Simulation summary

- Cu₃Ag₂Sn (space group Amm2, no. 38), +2.4% axial strain in the [100] direction: PET-OMat-S (machine-learned potential) mean atomic volume 15.8 Å³ per atom
- Xe (space group P63/mmc): DFT (LDA) optical transition energy (median) 9.565 eV, energy relative to bcc -12.13 meV/atom
- Ca₂ZnGe (space group Fm-3m, no. 225): DFT-PBEsol shear modulus (VRH average) 33.06 GPa, Hill-averaged Young's modulus 79.20 GPa, second-order elastic constant C11 76.77 GPa, second-order elastic constant C12 27.14 GPa, second-order elastic constant C44 40.06 GPa, ν_VRH 0.198
- Ta2Al3Ti2 (space group R-3m): DFT-HSE06 density of states N(E) averaged over approximately E_F ± 0.2 eV 0.610 states/eV per atom, shear modulus (VRH average) 30.92 GPa, Hill-averaged Young's modulus 86.34 GPa, second-order elastic constant C11 220.8 GPa, second-order elastic constant C12 109.6 GPa, second-order elastic constant C13 77.95 GPa
- PbSnZn₂Te₄ (space group P3m1, no. 156): DFT (LDA) mean atomic volume 33.2 Å³ per atom
- kesterite-type Cu₂ZnGeTe₄, +0.5% axial strain in the [001] direction: vdW-DF calculated band gap 0.00 eV
- CsKZn₂Bi₂ (space group P-3m1, no. 164): PBEsol+D3 E_f -0.25 eV per atom
- Ti6CoZn (space group I4/mmm): PET-OMat-S (machine-learned potential) mean atomic volume 15.8 Å³ per atom
- beta-CuCNS (space group R3m, no. 160), -3% biaxial strain in (10-10), no Poisson relaxation: PET-OMat-S (machine-learned potential) strain energy 17.23 meV/atom, avg. in-plane stress (+ = tension) -5.634 GPa
- Co₃GeTe₄ (space group I-42m, no. 121): DFT-r2SCAN calculated band gap 0.00 eV
- BaIrO₂ (space group Cmcm, no. 63), +2% biaxial strain in (010), no Poisson relaxation: PET-OMAD-S (machine-learned potential) strain energy 7.469 meV/atom, avg. in-plane stress (+ = tension) 3.306 GPa
- Nb8CuNi3Ag12 (space group R-3m): PET-OMat-S (machine-learned potential) mean atomic volume 17.0 Å³ per atom
- wurtzite MnS, 2 GPa: DFT-PBEsol (remark: not the ground state) net spin moment 2.39 Bohr magnetons per atom
- HfV₂N₂ (space group Immm, no. 71), in the unit cell of HfTi₂N₂: r2SCAN+SOC density of states N(E) averaged over approximately E_F ± 0.2 eV 0.756 states/eV per atom
- Pd₇Al (space group Fm-3m, no. 225): PET-MAD-S 1.6 (machine-learned potential) frequency of the lowest Γ-point optical mode (negative values denote imaginary frequencies) 30.08 cm-1
- Nb2MnFeIr2Al2 (space group P-4m2): DFT-r2SCAN second-order elastic constant C13 168.6 GPa, second-order elastic constant C33 342.5 GPa, second-order elastic constant C44 125.0 GPa, largest single-site spin moment (m_max) 1.690 μB, μ_orb of the most magnetic element -0.002 μB, ν_VRH 0.294
- Au2AgPd2Zn2 (space group C2/m): DFT-r2SCAN mean distance d_avg of the 13 nearest atoms from the Pd site 2.843 Å
- Ag₆Co (space group R-3, no. 148): DFT-r2SCAN net spin moment 0.29 Bohr magnetons per atom
- MnAu2In (space group Pmmm): DFT-HSE06 density of states N(E) averaged over approximately E_F ± 0.4 eV 0.291 states/eV per atom, largest single-site spin moment (m_max) 4.468 μB
- double perovskite Sr₂CrTaO₆, spin polarisation off: DFT-r2SCAN length of lattice vector a 7.851 Å, density 6.919 g/cm^3, average nearest-neighbor distance ⟨d_NN⟩ 2.112 Å; vs experiment: Sr2CrTaO6 (Fm-3m): a = 7.883 Å (295 K, neutron powder diffraction)
- Sr₄MgTe₅ (space group I4/mmm, no. 139): AM05 direction-averaged hole mass m_h (harmonic mean) 0.372 mₑ
- orthorhombic YNiO₃ perovskite: DFT-HSE06 calculated band gap 0.00 eV
- BeCd₂HgS₄ (space group I-42m, no. 121): DFT-HSE06 density 5.269 g/cm^3, average nearest-neighbor distance ⟨d_NN⟩ 2.286 Å, length of lattice vector a 5.635 Å, cell parameter along the c axis 11.17 Å, mean distance d_avg of the 4 nearest atoms from the Be site 2.126 Å
- K2ZrTiO6 (space group Cm), +1.6% uniaxial strain along [100], other dimensions held: DFT-r2SCAN strain energy 1.623 meV/atom, axial stress under uniaxial loading (tensile positive) 2.401 GPa